| crystal | space group | case | experiment | method | calculated energy band gap [eV] |
|---|---|---|---|---|---|
| LiHfPtIn | #216 | - | - | HSE06 hybrid DFT | 1.45 |
| FeCoS2 | #115 | on the lattice of MnCoS2 | - | r²SCAN+SOC | 0.00 |
| RbLiSnCl6 | #149 | at 3 GPa | - | HISS | 5.10 |
| Zn2Sb | #194 | on the lattice of Au2Sb | - | LDA (VWN) | 0.00 |
| HfGeO4 | #65 | - | - | GW (G0W0@r²SCAN) | 3.72 |
| CdZn3S4 | #115 | - | Cd0.25Zn0.75S (alloy, P63mc): band gap 3.2 eV (film, optical absorption) | SCAN | 2.15 |
| LiScTe2 | #166 | - | - | LDA (VWN) | 0.45 |
| AlB2-type HfB2 | P6/mmm | +2% uniaxial strain along [1-100], other dimensions held | unstrained HfB2 (P6/mmm): band gap 0 eV (a metal, no gap) | HSE06 hybrid DFT | 0.00 |
| MgZnCd5Te7 | #8 | - | - | DFT (PBEsol) | 0.90 |
| Pd3Al | P4/mbm | - | - | HSE12s | 0.00 |
| Ta2CSi | #31 | - | - | HSE06 hybrid DFT | 0.00 |
| MgZnPb2Br8 | #12 | -4.5% uniaxial strain along [010] | - | rVV10 | 2.22 |
| MgZnSeTe | R3m | - | - | HSE06 hybrid DFT | 2.48 |
| Zn2GeSiN4 | #6 | - | - | revTPSS | 0.61 |
| Sr3CaTe4 | #65 | - | - | PBEsol+D3(BJ)-ATM | 1.38 |
| wurtzite-derived Mg2PN3 | - | -2% biaxial strain in the (100) plane | unstrained Mg2PN3 (Cmc21): band gap 5.0 eV (powder, diffuse reflectance) | HSE06 hybrid DFT | 5.28 |
| AuCuAl2O4 | #187 | on the lattice of AuCuGa2O4 | - | HSE06 hybrid DFT | 2.18 |
| AgSn2 | Fm-3m | -1.6% biaxial strain in the (111) plane | - | HSEsol | 0.00 |
| Li2Ga2Se3Te | #5 | - | - | HSE06 hybrid DFT | 2.92 |
| sphalerite (ZnS) | - | - | band gap 3.67 eV (zinc-blende, 298 K, direct, optical absorption) | GW (G0W0@r²SCAN) | 3.60 |
| TiW2N3 | #186 | on the lattice of TiNb2N3 | - | HSE12+SOC | 0.00 |
| Sr2Ru4Ge2AsP | #38 | -2% biaxial strain in the (100) plane | - | HSEsol+SOC | 0.00 |
| AlSnTe3 | #162 | -1% biaxial strain in the (0001) plane | - | rVV10 | 0.26 |
| SnSi7 | #115 | +1% biaxial strain in the (001) plane | - | HSE06 hybrid DFT | 0.83 |
| PbZn4SSe4 | #119 | - | - | MS1 | 1.25 |
| CuAu-ordered CuInS2 | P-4m2 | +1% biaxial strain in the (100) plane | unstrained CuInS2 (chalcopyrite, I-42d): band gap 1.5 eV (298 K) | TPSSh | 0.73 |
| BaCuF4 | P4/mbm | - | - | HSE06 hybrid DFT | 5.24 |
| Hg2InAlI4 | #1 | +2.25% biaxial strain in the (001) plane | - | HSE06 hybrid DFT | 2.64 |
| ZnIn4N4S | #160 | - | - | r2SCAN meta-GGA | 0.00 |
| ZrSn2Te6 | #162 | - | - | HSE06 hybrid DFT | 0.00 |
| MnHgCl2 | #12 | - | - | SOGGA | 0.62 |
| CaAl2C2 | #164 | -3.6% biaxial strain in the (0001) plane | - | PBE0 | 2.25 |